First-principles data

tetragonal Ti2Mo2Rh [#139] by PET-OMat-S (machine-learned potential) => shear modulus (Hill average) 84.51 GPa, Young's modulus (Hill average) 221.2 GPa, elastic constant C11 313.9 GPa, elastic constant C12 146.2 GPa, elastic constant C13 120.6 GPa, elastic constant C33 331.2 GPa
hexagonal YNiGe [#194] by r²SCAN (remark: doubtful: it relaxed to a cell whose proportions differ from the given one's by over 8%) => lowest optical phonon at the zone centre (negative if imaginary) 82.39 cm⁻¹
LaAlF6 [Fm-3m] by PBEsol => static dielectric constant 6
rhombohedral RbGaC2O6 [#148] by r2SCAN+D3(BJ) => electron effective mass 1.06 m_e
argutite (germanium oxide), shear strain of +4.5% between the [001] and [110] directions by vdW-DF-C09 (remark: without LO-TO splitting) => highest zone-center phonon 812 cm-1 [experimental value: unstrained GeO2 (rutile-type, P42/mnm): highest zone-centre phonon = 873 cm⁻¹ (300 K, micro-Raman spectroscopy)]
monoclinic Mg2Cd3SeS4 [#8] by HSE06 => calculated band gap 2.8 eV
tetragonal SrAgCuGe2 [#119] by PET-OMAD-S (machine-learned potential) => lowest optical phonon at the zone centre (negative if imaginary) 50.33 cm⁻¹
monoclinic Mg2NiN2 [#12] by optB88-vdW => density of states within about 0.2 eV of the Fermi level 0.197 states/eV per atom
orthorhombic VMn2Cd [#65] by r²SCAN (remark: doubtful) => magnetic moment 1.2 μB/atom
rhombohedral AgGaTe2 (silver gallium ditelluride) [#160] by vdW-DF-cx => lowest optical phonon at the zone centre (negative if imaginary) 32.02 cm⁻¹
tetragonal Y2LuAlO [#123], at a pressure of 15 GPa by MACE-MPA-0 (machine-learned potential) => volume 18 Å³/atom
tetragonal TaWGeSi3 [#99], -0.8% equibiaxial strain in (100) by r²SCAN => density of states within about 0.2 eV of the Fermi level 0.211 states/eV per atom, energy relative to the unstrained cell 2.210 meV/atom, mean in-plane stress, positive in tension -3.239 GPa
tetragonal MoRh6Sn [#123] by PBEsol => elastic constant C33 426.2 GPa, elastic constant C44 182.6 GPa, Poisson's ratio (Hill average) 0.273, longitudinal speed of sound in a polycrystal 6.121 km/s, transverse speed of sound in a polycrystal 3.423 km/s, elastic Debye temperature 467.2 K
hexagonal SrAuSi [#194] by r2SCAN+SOC => density of states within about 0.2 eV of the Fermi level 0.670 states/eV per atom
rhombohedral Hg2Mg3S5 [#160] by r2SCAN+D4 => calculated smallest direct gap 1.337 eV
rhombohedral WCo3Si4 [#146] by PET-OMat-S (machine-learned potential) => elastic constant C44 85.97 GPa, Poisson's ratio (Hill average) 0.308, longitudinal speed of sound in a polycrystal 6.091 km/s, transverse speed of sound in a polycrystal 3.208 km/s, elastic Debye temperature 463.9 K
rhombohedral LiFeF6 [#148], shear strain of +5.4% between the [0001] and [11-20] directions by MS-PBEl => largest spin moment on one atom 2.307 μB
1T-platinum ditelluride, uniaxial strain ∥ [11-20]: -0.5% by PBEsol => volume 24 Å³/atom [experimental value: unstrained PtTe2 (P-3m1): volume = 24.43 Å³/atom (diffraction)]
hexagonal ZnO (zinc(II) oxide) [#186] by LDA => lowest optical phonon at the zone centre (negative if imaginary) 65.12 cm⁻¹
tetragonal K2HgF5 [#123] by r²SCAN => density 4.018 g/cm³, mean distance to the nearest neighbour 2.327 Å, lattice constant a 5.892 Å, lattice constant c 4.449 Å, mean distance from the K site to its 10 nearest neighbours 3.027 Å
Al5AgSe8 [F-43m] by r²SCAN => electron effective mass 0.14 m_e
tetragonal Ti2Ru3In [#123] by r²SCAN => resistivity times mean free path, ρλ (along c) 12.38 10⁻¹⁶ Ω m²
Rb2Sb2STe2Se [P1] by MS-B86bl => volume 45 Å³/atom
InGaAl2O6 [R-3], +1% uniaxial strain along [0001] by r²SCAN => energy relative to the unstrained cell 0.900 meV/atom, uniaxial stress, positive in tension 2.736 GPa